DFT results

Formula  Symmetry  Case  Theory  Result  experiment
Ag₇Zr₆F₃₁  R-3  -  evGW0@r2SCAN  calculated smallest direct gap 6.321 eV  -
beta-tetrathiafulvalene (C₆H₄S₄)  -  1.5 GPa  HSE12  calculated smallest direct gap 2.807 eV; hole mass (harmonic mean over directions) 1.848 m_e  -
C5OsSe5  C2/c  -  GW (G0W0 from r2SCAN)  calculated smallest direct gap 2.282 eV  -
cubic ScF₃  -  -  HSE06  calculated smallest direct gap 9.311 eV  -
CdZrSi₂O₇  C2  -1.5% [100] uniaxial strain  HSE06  calculated smallest direct gap 5.671 eV; hole mass (harmonic mean over directions) 2.157 m_e; energy relative to the unstrained cell 1.753 meV/atom; uniaxial stress, positive in tension -2.872 GPa  -
Pb3BeS4  P4/mmm  -  HSE06  calculated smallest direct gap 0.789 eV  -
BaPb₂Te₃  P-3m1  (0001)-plane biaxial strain: -1%  PBEsol  calculated smallest direct gap 1.164 eV  -
As₂S₃  P-1  (001)-plane biaxial strain: +2%  PBE0  calculated smallest direct gap 3.802 eV  unstrained As2S3 (phase not stated): smallest direct gap = 2.8 eV (single crystal, absorption)
orthorhombic CsPbBr₃  -  (010)-plane biaxial strain: -1%  PBEsol  calculated smallest direct gap 2.797 eV  -
Sn2SSe3  Pmn21  -  rev-vdW-DF2  calculated smallest direct gap 0.448 eV  -
rhombohedral In₂O₃  -  [0001]–[1-100] shear strain: +0.75%  WC  calculated smallest direct gap 1.174 eV  unstrained In2O3 (Ia-3): optical gap = 3.7 eV (roughly, the onset of strong absorption, above a weak onset, at an unstated temperature)
AgHgSI  Pmma  -  DSH  calculated smallest direct gap 2.725 eV  -
SiGe3N4O2  P1  +1.5% biaxial strain in the (001) plane  GW (G0W0 from HSE06)  calculated smallest direct gap 5.865 eV  -
LaY₃Hf₄O₁₄  R-3m  -  HSE06  calculated smallest direct gap 5.224 eV  -
Sr₂SH₂  P-3m1  -  HSE06  calculated smallest direct gap 4.115 eV; median energy of the optical transitions 7.895 eV  -
ordered TiSe₀.₇₅S₀.₂₅  C2  -  Hartree-Fock  calculated smallest direct gap 7.494 eV  -
Cs2SiF6  Fm-3m  on the lattice of Cs2GeF6  HISS  calculated smallest direct gap 10.28 eV  -
AuBiTe  C2/c  -  optB88-vdW  calculated smallest direct gap 0.578 eV  -
HfSnPtS6  P3m1  on the lattice of HfSnPtSe6  LDA  calculated smallest direct gap 1.248 eV  -
BaSrBi₄O₁₂  C2/m  (001)-plane biaxial strain: -1.6%  PBEsol  calculated smallest direct gap 1.505 eV  -
bismuthinite (Bi₂S₃)  -  (100)-plane biaxial strain: -1.5%  HSE06+D3(BJ)  calculated smallest direct gap 2.026 eV  Bi2S3 (Pnma): smallest direct gap = 1.7 eV (electrodeposited film)
Cs₃SeO₄F  I4/mcm  -  HSE12s  calculated smallest direct gap 6.556 eV  -
SbSe₂  C2/m  -  DD-RSH-CAM  calculated smallest direct gap 1.195 eV  -
Hg₃WN₄  I-42m  +2% [001] uniaxial strain  HSE06  calculated smallest direct gap 1.528 eV  -